Simulation summary

## CuAu-ordered Al0.5Ga0.5N
DFT-PBEsol results
theoretical energy gap: 2.78 eV

## delafossite CuRhO2
GLLB-SC results
CBM effective mass: 0.57 m_0

## zinc-blende ZnO, +3% uniaxial strain parallel to [111]
DFT-PBEsol results
remark: without LO-TO splitting
maximum zone-center phonon frequency (no LO-TO splitting): 378 1/cm
expt.: ZnO (P63mc): highest zone-centre phonon 552 cm⁻¹ (the silent B1 mode, at 10 K, by inelastic neutron scattering, on a single crystal)

## half-Heusler TiCoSb (F-43m), at 4 GPa
rev-vdW-DF2 results
lowest q = 0 optical phonon frequency ν_opt (minus sign if imaginary): 240.5 1/cm

## Ti2GeO6 (C2)
rigid-ion Morse (force field) results
remark: doubtful
mean atomic volume: 18.5 A^3/atom

## Ba2ZnBiSb (Ima2), -1.2% biaxial strain in the (100) plane
DFT (LDA) results
mean atomic volume: 33.5 A^3/atom

## Ag3AuIn4N4I4 (C2), +2.4% uniaxial strain parallel to [010]
DFT-PBE results
strain-induced change in total energy: 1.883 meV/atom
uniaxial stress (+ tensile, − compressive): 1.055 GPa

## Na2BiSbO6 (R3), +1% equibiaxial strain in (0001)
DFT-r2SCAN results
ε⊥ (normal to the (0001) plane): -0.674 %

## InGaCuO4 (R3m), -2% uniaxial strain parallel to [0001]
DFT-PBEsol results
average strain perpendicular to the loading direction: 0.756 %

## NiAg3In8 (C2), +1% uniaxial strain along [001]
PET-OMat-S (machine-learned potential) results
mean atomic volume: 22.2 A^3/atom

## InAlO3 (R3m)
DFT-HSE06 results
theoretical smallest valence-to-conduction band gap at the same k-point: 3.881 eV

## VSnS4, two-dimensional crystal, +2% in-plane uniaxial strain perpendicular to the shortest lattice vector, other dimensions fixed
PET-OMat-S (machine-learned potential) results
strain-induced change in total energy: 3.175 meV/atom
in-plane uniaxial stress (+ tensile, − compressive): 1.355 N/m

## TlGaPAs (Pmm2), -1% uniaxial strain parallel to [001]
PET-MAD-S 1.6 (machine-learned potential) results
lowest q = 0 optical phonon frequency ν_opt (minus sign if imaginary): 51.29 1/cm

## Y2ScInN4 (Cm), -2.25% uniaxial strain parallel to [100]
PET-OMAD-S (machine-learned potential) results
mean atomic volume: 12.9 A^3/atom

## ZrNi6Ge3Si3 (P-6m2)
DFT-PBEsol results
ρ: 7.555 g cm⁻³
mean distance to the closest neighbouring atom: 2.403 angstrom
lattice parameter a: 4.971 angstrom
c lattice constant: 7.658 angstrom
mean bond length between the Zr site and its 20 nearest neighbours: 2.997 angstrom

## Bi4NO4Br (C2/m)
DFT-PBEsol results
theoretical smallest valence-to-conduction band gap at the same k-point: 0.489 eV

## BaNbAg2Sb4 (P4mm)
PET-OMAD-S (machine-learned potential) results
B0: 59 GPa

## Na2AlBC2 (P-6m2), under 4 GPa
DFT-PBEsol results
lowest q = 0 optical phonon frequency ν_opt (minus sign if imaginary): 126.7 1/cm

## CuZnO2 (P-4m2)
DFT-PBE results
near-Fermi-level density of states (DOS, window half-width ≈ 0.2 eV): 0.662 states/eV per atom

## ordered Sn0.125Si0.875 (Pm)
DFT-PBE results
lattice parameter a: 7.934 angstrom
b-axis lattice constant: 3.962 angstrom
c lattice constant: 11.90 angstrom
ρ: 2.967 g cm⁻³
mean distance to the closest neighbouring atom: 2.394 angstrom
angle β between the conventional lattice vectors a and c: 109.4 deg

## WOSe (P-6m2)
rev-vdW-DF2 results
remark: without LO-TO splitting
maximum zone-center phonon frequency (no LO-TO splitting): 672 1/cm

## SnZrO3 (R3m)
SevenNet-l3i5 (machine-learned potential) results
lowest q = 0 optical phonon frequency ν_opt (minus sign if imaginary): 130.1 1/cm

## WMoSiN (Pmm2), +3% uniaxial strain parallel to [010]
DFT-PBE results
lattice parameter a: 2.792 angstrom
b-axis lattice constant: 3.078 angstrom
c lattice constant: 6.111 angstrom
ρ: 10.18 g cm⁻³
mean distance to the closest neighbouring atom: 2.285 angstrom
minimum first-shell distance around Mo: 2.191 angstrom

## Ca5Mn4O9 (Cm)
DFT-r2SCAN results
largest single-site spin moment (m_max): 4.530 μB

## ordered W0.5Mo0.5S2, two-dimensional crystal
DFT-HSE06 results
remark: doubtful: the k-points may have missed a band edge, or a crossing of bands
theoretical energy gap: 0.34 eV

## Sr2ZrTiO6 (I4/m), -1.5% uniaxial strain parallel to [110]
DFT-PBEsol results
theoretical smallest valence-to-conduction band gap at the same k-point: 2.728 eV

## Ti6ZnSn (P-6m2), -0.5% equibiaxial strain in (11-20)
DFT-PBEsol results
strain-induced change in total energy: 0.676 meV/atom
mean in-plane stress σ∥ (positive = tensile): -0.990 GPa

## TiCoAl2 (P4/mmm)
PW91 results
near-Fermi-level density of states (DOS, window half-width ≈ 0.2 eV): 0.784 states/eV per atom
avg. Fermi velocity vF: 3.113 10⁵ m/s

## ScBiSe2Te, two-dimensional crystal
DFT-HSE06 results
theoretical smallest valence-to-conduction band gap at the same k-point: 2.269 eV

## ordered Sn0.1Si0.9 (I-4m2), cell parameters taken from GeSi9
LAK results
theoretical energy gap: 0.70 eV

## Sn2Si3CGe4 (R3m), +3% equibiaxial strain in (0001)
DFT-PBE results
lattice parameter a: 4.084 angstrom
c lattice constant: 48.53 angstrom
ρ: 4.436 g cm⁻³
mean distance to the closest neighbouring atom: 2.387 angstrom
minimum first-shell distance around C: 2.212 angstrom
longest C bond length in the first coordination shell: 2.436 angstrom

## YInF6 (P4/mmm)
DFT-PBEsol results
mean atomic volume: 19.1 A^3/atom